We ran GGA-PBEsol on Cu2GeHgS2Te2 in Fmm2, No. 42 and found that its volume is 24 Å3/atom.

When SrCuGaN in P4/nmm is calculated with GGA-PBEsol, the volume is 17 Å3/atom.

We ran MEAM (force field) on CoPt8 in I4/mmm and found that its volume is 15 Å3/atom.

When Al2LuSi2 in P-3m1, No. 164 is calculated with GGA-PBEsol, the volume is 19 Å3/atom.

We ran r²SCAN+SOC on NbAl2C2 in R-3m and found that its volume is 12 Å3/atom.

We ran r²SCAN on ordered Mg0.5Cd0.5Sc in Fm-3m, No. 225 and found that its volume is 22 Å3/atom.

We ran r²SCAN on Br3CaClInTl in Cm, No. 8 and found that its volume is 35 Å3/atom.

When C4HfNbSi2 in P3m1, No. 156 is calculated with r²SCAN, the volume is 13 Å3/atom.

We ran GFN1-xTB (tight binding) on GaAl2P2As in I-4m2 (+1.5% uniaxial strain along [110]) and found that its volume is 22 Å3/atom.

We ran GGA-PBEsol on NiV5 in P2/m, No. 10 and found that its volume is 12 Å3/atom.

We ran LAK on Pb4S2SeTe in P4mm and found that its volume is 32 Å3/atom.

When V2MoP3 in R32 is calculated with GGA-PBEsol, the volume is 13 Å3/atom.

We ran r²SCAN+D3(BJ) on Bi3Br4S4Sb in P1, No. 1 and found that its volume is 28 Å3/atom.

We ran DFT-LDA on MgCd2S3 in P-3m1 and found that its volume is 18 Å3/atom.

We ran vdW-DF2 on L12 CuPd3 and found that its volume is 16 Å3/atom.

When gadolinium disilicate in C2/m, No. 12 (at a pressure of 10 GPa) is calculated with BEEF-vdW, the volume is 13 Å3/atom. When Gd2Si2O7 (P-1) at ambient pressure is measured, the volume is 12.29 Å³/atom (diffraction).

We ran GGA-PBEsol on CaNiPd in Imma and found that its volume is 17 Å3/atom.

When CCsO3 in R-3c, No. 167 is calculated with SevenNet-l3i5 (machine-learned potential), the volume is 24 Å3/atom.

When Al4As2PSb in Pmm2, No. 25 is calculated with PET-MAD-S 1.6 (machine-learned potential), the volume is 24 Å3/atom.

We ran r²SCAN on triclinic CaGe2O5 and found that its volume is 11 Å3/atom. Measurements on it find a volume of 11.35 Å³/atom (diffraction).

We ran PET-OMat-S (machine-learned potential) on RhScZn2 in I4/mmm, No. 139 and found that its volume is 16 Å3/atom.

When ordered In0.25Al0.75As in R3m, No. 160 is calculated with GFN1-xTB (tight binding), the volume is 23 Å3/atom.

When LiN2Ta in I-42d, No. 122 is calculated with revTPSS, the volume is 13 Å3/atom.

We ran LDA+U on lanthanum copper oxytelluride in P4/nmm, No. 129 and found that its volume is 19 Å3/atom.

When Ge2PbSi2 in Imm2, No. 44 is calculated with HSE, the volume is 25 Å3/atom.

When IrZr2 in I4/mcm, No. 140 is calculated with r²SCAN+SOC, the volume is 20 Å3/atom.

We ran GGA-PBEsol on AlCuV2 in P4/mmm, No. 123 and found that its volume is 13 Å3/atom.

We ran GGA-PBEsol on CrTi2 in Cmcm, No. 63 and found that its volume is 15 Å3/atom.

We ran r²SCAN on LaAg3Al2 in Cmmm and found that its volume is 20 Å3/atom. Experimentally, LaAg3Al2 (P6/mmm) has a volume of 20.21 Å³/atom (diffraction).

We ran HSE on ordered PbSe0.8Te0.2 in I4/mmm, No. 139 and found that its volume is 30 Å3/atom.

We ran GGA-PBEsol on TaMo2VSi4 in Pmm2 and found that its volume is 14 Å3/atom.

When strontium orthogermanate in Ama2, No. 40 is calculated with PET-MAD-S 1.6+D3(BJ) (machine-learned potential), the volume is 15 Å3/atom.